First-principles data

We ran MACE-MPA-0 (machine-learned potential) on ReWNb [Cmme, #67] (2 + 2 superlattice) and found that its formation enthalpy is -0.1 eV atom⁻¹.
We ran rSCAN on A15 InNb3 (remark: doubtful: it includes the strain energy of another functional's geometry) and found that its formation enthalpy is 0.0 eV atom⁻¹.
When SrPtAs [P63/mmc] is calculated with DFT-LDA, the formation enthalpy is -1.0 eV atom⁻¹.
When Ta2Zr2C2PN [P4/mmm, #123] (1 + 1 superlattice) is calculated with DFT (PBEsol), the formation enthalpy is -0.8 eV atom⁻¹.
When a two-dimensional (2D) nanosheet of SnSe2 (stannic selenide) is calculated with PBE+D3(BJ), the formation enthalpy is -0.3 eV atom⁻¹.
When SnTaS2 [P6_3/mmc, #194] is calculated with rSCAN (remark: doubtful: it includes the strain energy of another functional's geometry), the formation enthalpy is -1.0 eV atom⁻¹.
We ran PBE+D4 on InAgAu2 [Pmm2, #25] and found that its formation enthalpy is -0.1 eV atom⁻¹.
We ran DFT (PBEsol) on Au3Pd3Ir4 [Pmmm, #47] (1 + 1 superlattice) and found that its formation enthalpy is 0.3 eV atom⁻¹.
We ran RPBE on NiFe2Co [P-6m2] and found that its formation enthalpy is 0.0 eV atom⁻¹.
When AgNaTe [P4/nmm, #129] is calculated with MS2 (remark: doubtful: it includes the strain energy of another functional's geometry), the formation enthalpy is -0.6 eV atom⁻¹.
We ran rVV10 on SnGeSeTe [Pm] and found that its formation enthalpy is -0.2 eV atom⁻¹.
We ran DFT (PBE) on ordered ZnS0.5Se0.25Te0.25 [Pm, #6] and found that its formation enthalpy is -0.7 eV atom⁻¹.
When WGeSi [I4mm, #107] is calculated with SevenNet-l3i5 (machine-learned potential), the formation enthalpy is -0.1 eV atom⁻¹.
In the lab, GeO2 (P42/mnm) shows a formation enthalpy of -580.2 kJ/mol (crII, 298.15 K). When rutile germanium oxide [P4_2/mnm, #136] is calculated with r2SCAN meta-GGA (remark: doubtful: it includes the strain energy of another functional's geometry), the formation enthalpy is -1.9 eV atom⁻¹.
In experiments on CuInS2 (I-42d), the formation enthalpy is -221.7 kJ/mol. When CuAu-ordered copper indium disulfide is calculated with DFT-LDA, the formation enthalpy is -0.6 eV atom⁻¹.
When ScN (Fm-3m) is measured, the formation enthalpy is -75 kcal/mol (298 K). When h-ScN [P63/mmc] is calculated with DFT (PBEsol), the formation enthalpy is -1.9 eV atom⁻¹.